First-principles data

Q: What does PET-MAD-S 1.6 (machine-learned potential) give for a (010)-oriented surface of Pd2In intermetallic (#62) (4.2 Å slab) (remark: doubtful: the cells may differ in a second way, such as a distortion that only some of them made, so their differences needn't come from the stated change)?
A: The surface energy per unit area is 1.34 J m-2.

Task: estimate the MS0 result for neutral antisite chromium on the molybdenum sublattice (next to 2 Cr, 8 Ir and 2 Mo) in Mo2CrIr5 intermetallic (#38) (pure-element reservoirs, 32-atom supercell) (remark: doubtful: it includes the strain energy of another functional's geometry).
Answer: formation energy 0.73 eV

Task: estimate the r2SCAN result for nitrogen at the oxygen position (next to 2 H) in H2FePO5 (#15) (10% N doping) (remark: not the ground state; doubtful).
Answer: theoretical largest E_g near the Fermi energy 0.458 eV

Task: estimate the r2SCAN+D3(BJ) result for RhTeCl (C2/m).
Answer: theoretical lowest direct band-gap energy E_dir 0.982 eV
In the lab, RhTeCl (C2/m) shows a band gap of 0.7 eV (295 K, transmission EELS excitation onset).